First-principles data

Q: What does HSE06 give for InCdAgSe3 in P1 (Cm-ordered, unlike-pair fraction 71%)?
A: The atomic volume is 28.6 Å3/atom.

Task: estimate the HSE06 result for PbSnFe in Ima2 (collinear AFM, moments changing sign from one (001) plane to the next).
Answer: atomic volume 21.9 Å3/atom

Task: estimate the MACE-MPA-0 (machine-learned potential) result for Ti3Si5C8 in P3m1 (biaxially strained by +2% in the (11-20) plane).
Answer: total energy per atom referenced to zero strain 8.667 meV/atom and average in-plane stress (σxx + σyy)/2 (tensile > 0) 5.913 GPa

Task: estimate the LDA result for LiTiSn2O6 in I4/m.
Answer: D(E) averaged from about 0.2 eV below to about 0.2 eV above EF 0.253 states/eV per atom

Task: estimate the PBEsol+D3(BJ) result for ordered GaSe0.625S0.375 in P3m1 (under biaxial strain of +2% in the (0001) plane, other dimensions fixed).
Answer: total energy per atom referenced to zero strain 6.738 meV/atom and average in-plane stress (σxx + σyy)/2 (tensile > 0) 2.534 GPa

Q: What does r²SCAN give for Ga4Ag4S6TeSe in P1?
A: The ΔHf is -0.57 eV/atom.

Task: estimate the HSE06+D3 result for C8H4P2 in P21/c.
Answer: calculated minimum direct band gap 2.763 eV and hole conductivity effective mass (directional harmonic mean) 1.599 m_e

Task: estimate the r²SCAN result for Cd2NaCsSb2 in P-3m1 (+3% [1-100] uniaxial strain).
Answer: a 4.981 angstrom, cell length c 9.430 angstrom, density 5.213 g/cm³, average nearest-neighbor distance ⟨dNN⟩ 3.117 angstrom, shortest Cd–neighbor distance in the first coordination shell 2.897 angstrom and maximum first-shell bond length around cadmium 3.323 angstrom

Task: estimate the HSE12s result for MnCs2Cl5Br in I4mm (all spins aligned parallel).
Answer: total magnetic moment per atom 0.33 Bohr magnetons per atom

Task: estimate the TPSS result for RbCaH3 in Pm-3m (+2.4% biaxial strain in the (001) plane, other dimensions held).
Answer: CBM effective mass 0.52 m_e

Q: What does EAM (force field) give for Fe2CoPt3 in Cmmm?
A: The K0 is 220 GPa.

Q: What does HSE06+BSE give for BiPO4 in I4_1/amd?
A: The median optical transition energy is 7.977 eV.

Task: estimate the r²SCAN result for PtLaGe2Si in I4mm.
Answer: ΔHf -0.82 eV/atom

Task: estimate the r²SCAN result for IrCaNaH6 in P4/nmm (biaxially strained by -0.8% in the (001) plane).
Answer: atomic volume 10.4 Å3/atom

Q: What does HSE06 give for CoNi7 in R-3m (remark: doubtful)?
A: The ΔHf is 0.02 eV/atom.

Q: What does HSE06 give for Bi2S3 in P31c (under biaxial strain of +1.6% in the (0001) plane, other dimensions fixed)?
A: The CBM effective mass is 0.27 m_e.
As measured, Bi2S3 (Pnma) has an electron mass of 0.76 m_e (polycrystal, 3.4e+19 carriers per cm³, 295 K).